First-principles data

## Mg$_{15}$CdZn$_{16}$S$_{32}$ [I$\bar{4}$m2]
r2SCANh results
volume: 21 Å³/atom

## Ti$_4$CrGe$_3$ [P$\bar{3}$1m]
r²SCAN results
volume: 15 Å³/atom

## Ca$_7$Zn$_{24}$PdO$_{32}$ [P1]
B3LYP results
volume: 13 Å³/atom

## normal spinel MgAl$_2$O$_4$
r2SCAN+U+rVV10 results
volume: 9 Å³/atom
measured: volume = 9.87 Å³/atom (diffraction)

## U3Pt3Sn4 [I-43d]
r²SCAN results
volume: 24 Å³/atom

## In$_3$TaO$_7$ [P$\bar{1}$]
HSE results
volume: 12 Å³/atom

## LaAu3 [P63/mmc]
r²SCAN results
volume: 23 Å³/atom

## CuAl$_3$P$_2$Se$_2$ [P$\bar{4}$m2]
r2SCAN+rVV10 results
volume: 21 Å³/atom

## Ca$_6$Ir$_2$In [Immm]
r²SCAN results
volume: 28 Å³/atom

## Mo$_3$Co$_3$N [Fd$\bar{3}$m]
r2SCAN+rVV10 results
volume: 12 Å³/atom

## SrSi [Immm]
r2SCAN+rVV10 results
volume: 28 Å³/atom
measured: SrSi (Cmcm): volume = 27.64 Å³/atom (diffraction)

## Ag$_{40}$SnSi$_7$O$_{32}$ [Cm]
r2SCANh results
volume: 14 Å³/atom

## Cu$_2$MgSnTe$_4$ [I$\bar{4}$2m]
HSE06+D3 results
volume: 29 Å³/atom

## Ta$_4$Os [R$\bar{3}$m]
r²SCAN results
volume: 17 Å³/atom

## Ga$_2$BiP [I$\bar{4}$2d]
r²SCAN results
volume: 25 Å³/atom

## Au$_3$GaAl$_2$ [P2$_1$/m]
r²SCAN results
volume: 17 Å³/atom